{"compound": "polydymite (trinickel tetrasulfide)", "method": "vdW-DF-cx", "spin moment at the Ni site [μ_B]": 0.00}
{"compound": "O'3-NaNiO2", "space_group": "C2/m", "method": "r²SCAN+U", "spin moment at the Ni site [μ_B]": 0.99, "measured": "ordered moment = 1 μB (monoclinic Jahn-Teller distorted layered structure, powder, for Ni, neutron diffraction)"}